DFT results

CdI2-type MgI$_{2}$ by r²SCAN+D4 → calculated energy gap 4.1 eV
ZrAl$_{4}$C$_{4}$ (space group P-3m1, trigonal) by r²SCAN+SOC → density of electronic states g(E) within roughly 0.4 eV on either side of the Fermi level 0.103 states/eV per atom
ordered Ge$_{2.5}$Si$_{0.5}$N$_{4}$ (space group F-43m, cubic), -3% biaxial strain parallel to (001) by DFT-PBEsol → average in-plane stress (tensile positive) -15.20 GPa
CrAgS$_{2}$ (space group R3m, rhombohedral), -2% biaxial strain parallel to (0001) by PET-OMat-S (machine-learned potential) → mean atomic volume 18 A^3/atom [experimental value: unstrained CrAgS2 (R3m): volume = 18.11 Å³/atom (diffraction)]
MoSSe (space group P-6m2, hexagonal), [1-100]–[11-20] shear strain: +3.6% by HSE06@PBE → calculated energy gap 1.2 eV [experimental value: MoSSe (P3m1): band gap = 1.96 eV (film, 1 layer, 13 K, scanning tunnelling spectroscopy)]
corundum-type In$_{2}$O$_{3}$ (space group R-3c, rhombohedral) by HSE03 → calculated energy gap 2.7 eV [experimental value: band gap = 3.0 eV (corundum type, approximate)]
GaBP$_{2}$ (space group P-4m2, tetragonal) by DFT-r2SCAN → compression modulus 120 GPa
Ruddlesden-Popper Fe$_{2}$Sr$_{3}$O$_{6}$ (space group I4/mmm, tetragonal), -2.4% biaxial strain parallel to (110) by DFT-PBE (remark: doubtful) → density of electronic states g(E) within roughly 0.4 eV on either side of the Fermi level 0.350 states/eV per atom, spin polarization near the Fermi level -54.69 %
bcc Nb by DFT-r2SCAN (remark: doubtful: it includes the strain energy of another functional's geometry) → energy relative to the P6/mmm phase -190.3 meV per atom
anti-K2NiF4-type Ca$_{4}$As$_{2}$O by TPSS → direction-averaged hole mass m$_{h}$ (harmonic mean) 0.411 m0
AlSiGeTaO$_{8}$ (space group I-4m2, tetragonal) by DFT-r2SCAN → formation energy from the elements -2.7 eV atom⁻¹
VHfSi2 (space group Pmmm) by DFT-PBEsol → density of electronic states g(E) within roughly 0.2 eV on either side of the Fermi level 0.725 states/eV per atom, average Fermi velocity 3.934 10⁵ m/s